DFT (PBE) predicts that Fe2Pt3Ni3 intermetallic (#65) (external pressure of 15 GPa) has a longest distance from Ni to its first shell of neighbours of 2.746 Å and a change in volume of -6.040 %.
r²SCAN+rVV10 predicts that KLaTi2O6 (potassium lanthanum titanium oxide) (#38) (+1.2% shear, axes [001] and [100]) (remark: doubtful) has a hole mass (harmonic mean over directions) of 1.270 m_e.
DFT (PBE) gives NiPt (P2) (-0.8% uniaxial strain along [001]) a volume of 13 Å³ per atom.
PET-OMat-S+D3(BJ) (machine-learned potential) predicts that Bi3SbTe6 (#160) (-1% isotropic strain within the (001) plane) has a volume of 33 Å³ per atom.
DFT (PBEsol) gives FePtSi4 (iron platinum silicide) (#166) (in the unit cell of FeNiSi4) a calculated band gap of 0.0 eV.
SevenNet-0 (machine-learned potential) gives YSi2TaO8 (I-4m2) a lowest optical phonon at the zone centre (negative if imaginary) of 127.1 cm⁻¹.
DFT (PBE) gives SrCeO3 (P3m1) a lattice constant a of 3.862 Å, a lattice constant c of 6.083 Å, a density of 5.828 g/cm³, a mean distance to the nearest neighbour of 2.309 Å, a shortest distance from Ce to its first shell of neighbours of 2.146 Å and a longest distance from Ce to its first shell of neighbours of 2.566 Å. As measured, SrCeO3 (perovskite, Pnma) has a density of 5.854 g/cm³ (from unit-cell volume).
GFN1-xTB (tight binding) predicts that PbSi3C4 (#156) has an elastic constant C13 of 74.72 GPa, an elastic constant C33 of 382.4 GPa and an elastic constant C44 of 87.19 GPa.
SevenNet-0 (machine-learned potential) gives Cd2HgZnTe4 (cadmium mercury zinc telluride) (#156) an elastic constant C44 of 9.34 GPa, a Poisson's ratio (Hill average) of 0.367, a longitudinal speed of sound in a polycrystal of 2.865 km/s, a transverse speed of sound in a polycrystal of 1.313 km/s and an elastic Debye temperature of 135.0 K.
DFT-LDA predicts that ordered InTe0.5S0.5 (#38) has an energy relative to the Fmmm order of -14.61 meV/atom.
WC gives ordered Al0.5Ga0.5As (#123) a calculated band gap of 0.0 eV.
PW91 gives an ultrathin sheet of NiO2 (nickel oxide) an ionization potential of 8.2 eV.
vdW-DF-cx predicts that AlB3N2P2 (P3m1) has a density of states within about 0.2 eV of the Fermi level of 0.234 states/eV per atom.
optB88-vdW predicts that K2PdCl4 (P4/mmm) (remark: doubtful: it includes the strain energy of another functional's geometry) has a formation energy of -1.7 eV per atom. In experiments on it, the formation enthalpy is -1110 kJ/mol, or -1.643 eV/atom (298.15 K, National Bureau of Standards selected thermochemical value).
r2SCAN meta-GGA gives BaSrF2Cl2 (#74) (+1.5% axial strain in the [001] direction) a mean electron effective mass of 0.56 electron masses.
DFT (PBE) predicts that layered LiNiO2 (R-3m) (+2.4% biaxial strain in the (0001) plane) has a volume of 9 Å³ per atom.
r2SCAN meta-GGA predicts that NbTi3Si2Ge2 (#25) (-0.8% isotropic strain within the (001) plane) has a longest distance from Si to its first shell of neighbours of 2.980 Å and a strain normal to the (001) plane of 0.765 %.
PBE+U gives cubic SrTiO3 a volume of 12 Å³ per atom. Measurements on it find a volume of 11.91 Å³/atom (diffraction).
PET-MAD-S 1.6 (machine-learned potential) predicts that MgGa2GeN4 (#82) (-1.5% isotropic strain within the (110) plane) has an energy relative to the unstrained cell of 6.462 meV/atom and a mean in-plane stress, positive in tension of -6.120 GPa.
MACE-MPA-0 (machine-learned potential) gives Ba2ZrTiO6 (barium zirconium titanium oxide) (#123) (+1.6% axial strain in the [001] direction) an energy relative to the unstrained cell of 2.575 meV/atom and a uniaxial stress, positive in tension of 3.523 GPa.
MACE-MPA-0 (machine-learned potential) gives Be12Ti (I4/mmm) (+0.75% biaxial strain in the (100) plane) an energy relative to the unstrained cell of 1.036 meV/atom and a mean in-plane stress, positive in tension of 2.560 GPa.
DFT-LDA gives MnAgAl2 intermetallic (#123) (in the unit cell of MnNiAl2) a density of states within about 0.2 eV of the Fermi level of 0.494 states/eV per atom, a mean Fermi velocity of 3.999 10⁵ m/s, a spin polarisation near the Fermi level of -41.84 % and a largest spin moment on one atom of 1.157 μB.
r2SCAN meta-GGA gives TaTiW2 intermetallic (#47) a volume of 16 Å³ per atom.
PBE+D3(BJ) gives ordered W0.25Mo0.75S2 (#187) (-1% isotropic strain within the (0001) plane) a hole mass (harmonic mean over directions) of 0.763 m_e, an energy relative to the unstrained cell of 3.431 meV/atom and a mean in-plane stress, positive in tension of -2.998 GPa.